| formula | symmetry | system | method | remark | result | experiment |
|---|---|---|---|---|---|---|
| TiAlO3 (titanium aluminum oxide) | #161 | lattice fixed to that of AlInO3 | LDA | - | density of states within about 0.2 eV of the Fermi level 0.553 states/eV per atom; spin polarisation near the Fermi level 98.26 %; largest spin moment on one atom 0.691 μB | - |
| L12 Fe3Ni | - | - | GGA-PBEsol | - | density of states within about 0.2 eV of the Fermi level 1.351 states/eV per atom; mean Fermi velocity 2.740 10⁵ m/s | - |
| Hf2TiC3 (hafnium titanium carbide) | #139 | - | GGA-PBE | - | density of states within about 0.2 eV of the Fermi level 0.140 states/eV per atom; shear modulus (Hill average) 176.7 GPa; Young's modulus (Hill average) 425.1 GPa; elastic constant C11 472.6 GPa; elastic constant C12 135.9 GPa; elastic constant C13 105.6 GPa | - |
| BrPPbZr | - | freestanding sheet | LDA | - | density of states within about 0.2 eV of the Fermi level 0.399 states/eV per atom | - |
| intermetallic MnFe | #123 | biaxially strained by -4.5% in the (100) plane, cell otherwise fixed | GGA-PBEsol | doubtful | density of states within about 0.2 eV of the Fermi level 1.341 states/eV per atom; mean Fermi velocity 3.544 10⁵ m/s; energy relative to the unstrained cell 113.8 meV/atom; mean in-plane stress, positive in tension -44.86 GPa | - |
| intermetallic PtRh4Al5 | #83 | - | BLYP | - | density of states within about 0.2 eV of the Fermi level 0.259 states/eV per atom | - |
| intermetallic IrCo | #166 | - | vdW-DF2 | not the ground state | density of states within about 0.2 eV of the Fermi level 1.399 states/eV per atom; mean Fermi velocity 3.981 10⁵ m/s; spin polarisation near the Fermi level -14.45 %; largest spin moment on one atom 1.497 μB | - |
| intermetallic CuAl3 | #12 | - | LDA | - | density of states within about 0.2 eV of the Fermi level 0.325 states/eV per atom; mean Fermi velocity 11.28 10⁵ m/s; shear modulus (Hill average) 41.05 GPa; Young's modulus (Hill average) 108.8 GPa; Poisson's ratio (Hill average) 0.325; longitudinal speed of sound in a polycrystal 6.138 km/s | - |
| Ag | - | - | GGA-PBEsol | - | density of states within about 0.2 eV of the Fermi level 0.263 states/eV per atom; mean Fermi velocity 14.20 10⁵ m/s; shear modulus (Hill average) 35.03 GPa; Young's modulus (Hill average) 95.71 GPa; elastic constant C11 143.9 GPa; elastic constant C12 106.7 GPa | shear modulus = 30.3 GPa (293 K, isotropic aggregate), Young's modulus = 82.7 GPa (293 K, isotropic aggregate), C11 = 124 GPa (A1, single crystal, 298 K, adiabatic), C12 = 93.67 GPa (single crystal, 293 K, adiabatic) |
| PtPdGe2 (platinum palladium germanide) | #31 | under an applied pressure of 2.5 GPa | GGA-PBE | - | density of states within about 0.2 eV of the Fermi level 0.266 states/eV per atom | - |
| VNb2N3 (vanadium niobium nitride) | #187 | - | GGA-PBE | - | density of states within about 0.2 eV of the Fermi level 0.148 states/eV per atom | - |
| NiIrGe (nickel iridium germanide) | #129 | - | GGA-PBE | - | density of states within about 0.2 eV of the Fermi level 0.885 states/eV per atom | - |
| intermetallic PtInTl | #216 | - | GGA-PBE | - | density of states within about 0.2 eV of the Fermi level 0.430 states/eV per atom; mean Fermi velocity 9.138 10⁵ m/s | - |
| intermetallic Ni3Zn | #221 | lattice fixed to that of Ni3Si | LDA | - | density of states within about 0.2 eV of the Fermi level 1.005 states/eV per atom; mean Fermi velocity 2.539 10⁵ m/s; spin polarisation near the Fermi level -34.64 %; shear modulus (Hill average) 90.05 GPa; Young's modulus (Hill average) 244.2 GPa; elastic constant C11 336.8 GPa | - |
| AlB2-type B2Nb | #191 | - | GGA-PBE | - | density of states within about 0.2 eV of the Fermi level 0.344 states/eV per atom; mean Fermi velocity 8.117 10⁵ m/s; Drude plasma energy (mean over directions) 8.428 eV; Drude plasma energy (in the basal plane) 8.315 eV; Drude plasma energy (along c) 8.648 eV; resistivity times mean free path, ρλ (mean over directions) 6.031 10⁻¹⁶ Ω m² | - |
| PdNiGe2 | Pmn21 | +1.5% biaxial strain in the (001) plane | rev-vdW-DF2 | - | density of states within about 0.2 eV of the Fermi level 0.310 states/eV per atom | - |
| FHZr2 | #115 | under an applied pressure of 6 GPa | GGA-PBEsol | - | density of states within about 0.2 eV of the Fermi level 0.435 states/eV per atom; mean Fermi velocity 3.379 10⁵ m/s | - |
| Mo2Nb2S5Se3 | - | freestanding sheet, biaxially strained in plane by +3% | PW91 | - | density of states within about 0.2 eV of the Fermi level 0.496 states/eV per atom | - |
| ReS2Se2W | - | freestanding sheet | r²SCAN | - | density of states within about 0.2 eV of the Fermi level 0.428 states/eV per atom | - |
| CrReS6 (chromium rhenium sulfide) | #83 | - | r²SCAN | - | density of states within about 0.2 eV of the Fermi level 0.424 states/eV per atom | - |
| intermetallic LaY | #187 | biaxial ε∥ = +3.6%, (0001) plane | LDA | doubtful | density of states within about 0.2 eV of the Fermi level 1.780 states/eV per atom; energy relative to the unstrained cell 16.86 meV/atom | - |
| HfSe2Te2V | - | freestanding sheet, -1% uniaxial strain along the shortest lattice vector | GGA-PBE | - | density of states within about 0.2 eV of the Fermi level 0.492 states/eV per atom; spin polarisation near the Fermi level 66.32 %; largest spin moment on one atom 1.410 μB; energy relative to the unstrained cell 0.606 meV/atom; uniaxial stress, positive in tension -0.483 N/m | - |
| anti-rutile NTi2 | - | - | GGA-PBE | - | density of states within about 0.2 eV of the Fermi level 0.501 states/eV per atom; Drude plasma energy (mean over directions) 3.783 eV; Drude plasma energy (in the basal plane) 3.054 eV; Drude plasma energy (along c) 4.928 eV; resistivity times mean free path, ρλ (mean over directions) 13.06 10⁻¹⁶ Ω m²; resistivity times mean free path, ρλ (in the basal plane) 20.37 10⁻¹⁶ Ω m² | - |
| intermetallic SrNaIn2 | #225 | -2.4% [110] uniaxial strain, lateral dimensions fixed | WC | - | density of states within about 0.2 eV of the Fermi level 0.511 states/eV per atom; mean Fermi velocity 8.006 10⁵ m/s | - |
| AsBa2S6Sb | #225 | - | GGA-PBEsol | - | density of states within about 0.2 eV of the Fermi level 0.470 states/eV per atom | - |
| GaInPSb | #156 | - | MS2 | - | density of states within about 0.2 eV of the Fermi level 0.130 states/eV per atom | - |
| bcc Au | - | - | GGA-PBE | doubtful | density of states within about 0.2 eV of the Fermi level 0.284 states/eV per atom | - |
| B1 HfN | - | - | GGA-PBEsol | - | density of states within about 0.2 eV of the Fermi level 0.311 states/eV per atom; mean Fermi velocity 10.77 10⁵ m/s; Drude plasma energy (mean over directions) 9.128 eV; resistivity times mean free path, ρλ (mean over directions) 6.633 10⁻¹⁶ Ω m² | HfN (Fm-3m): plasma energy = 8.09 eV (film, 295 K, Drude-Lorentz fit to published optical spectra) |
| Ag2HgGe (silver mercury germanide) | #216 | - | PBE+D3(BJ) | - | density of states within about 0.2 eV of the Fermi level 0.421 states/eV per atom; mean Fermi velocity 8.586 10⁵ m/s | - |
| Sr2RuNbO6 | P4/mmm | - | GGA-PBEsol | - | density of states within about 0.2 eV of the Fermi level 0.308 states/eV per atom; spin polarisation near the Fermi level -19.42 %; largest spin moment on one atom 0.717 μB | - |
| FeSi (iron silicide) | #198 | lattice fixed to that of RuSi | GGA-PBE | - | density of states within about 0.2 eV of the Fermi level 0.902 states/eV per atom; spin polarisation near the Fermi level -75.96 %; shear modulus (Hill average) 61.17 GPa; Young's modulus (Hill average) 138.7 GPa; elastic constant C11 117.6 GPa; elastic constant C12 35.97 GPa | unstrained FeSi (P213): shear modulus = 116.5 GPa (ultrasonic interferometry with synchrotron X-rays), Young's modulus = 312 GPa (polycrystal, 273 K, flexural resonance), C11 = 346.3 GPa (single crystal, 6.5 K, ultrasonic pulse-echo), C12 = 105.8 GPa (single crystal, 6.5 K, ultrasonic pulse-echo) |
| CeCdCuO4 (cerium cadmium copper oxide) | #107 | ε_[110] = +1%, uniaxial | GGA-PBEsol | - | density of states within about 0.2 eV of the Fermi level 0.164 states/eV per atom; energy relative to the unstrained cell 0.889 meV/atom; uniaxial stress, positive in tension 2.533 GPa | - |